- rhombohedral Li2CdGeBr6 (R3): r²SCAN mean atomic volume 26.2 Å³/atom
- Ba3Lu2O7 (I4/mmm), at 3 GPa: SG4 mean atomic volume 16.0 Å³/atom
- trigonal RbHgInF6 (P312): GGA-PBEsol mean atomic volume 19.7 Å³/atom
- cubic ScCuNiSn (F-43m): PET-OMat-S (machine-learned potential) formation energy -0.46 eV atom⁻¹
- trigonal SnGe2 (P-3m1), +0.5% biaxial strain in the (0001) plane: BEEF-vdW density of states within about 0.2 eV of the Fermi energy 0.078 states/eV per atom, energy relative to the unstrained structure 0.357 meV atom⁻¹, mean in-plane normal stress in the tension-positive convention 0.511 GPa
- monoclinic PbZnSeTe (Cc): GGA-PBEsol computed lowest direct bandgap 1.210 eV
- hexagonal SrCuSi (P6_3/mmc): r²SCAN unit-cell edge length a 4.083 Å, c 9.407 Å, ρ 4.383 g/cm3, mean nearest-neighbor separation 2.682 Å
- rhombohedral NaScAg2Cl6 (R3), -0.75% biaxial strain in the (0001) plane: HSE06+BSE E_b (lowest direct exciton) 1.110 eV, first bright exciton energy E_X 3.265 eV, index of refraction n at a wavelength of 589 nm accounting for electron-hole attraction 1.944
- CaHfO3 (R-3c): HSE computed lowest direct bandgap 5.936 eV, relative total energy (Imma phase taken as zero) 5.22 meV atom⁻¹
- monoclinic Cd3HgTe4 (Pm): evGW0@r2SCAN computed lowest direct bandgap 1.046 eV; vs observed: Cd0.75Hg0.25Te (alloy, F-43m): optical gap 1.15 eV (film, electrodeposited as x = 0.72, annealed at 300 C with Hg loss, optical absorption)
- 2H-WS2 (P6_3/mmc): DD-RSH-CAM computed energy gap 1.55 eV; vs observed: band gap 1.4 eV (layered van der Waals crystal, 300 K, ionic liquid-gated ambipolar transistor transfer curves)
- rhombohedral BaSrF2 (R-3m), +3% biaxial strain in the (0001) plane: r2SCAN-L density of states within about 0.2 eV of the Fermi energy 0.247 states/eV per atom, average electron speed at the Fermi level 2.664 10⁵ m/s, energy relative to the unstrained structure 9.094 meV atom⁻¹, mean in-plane normal stress in the tension-positive convention 1.943 GPa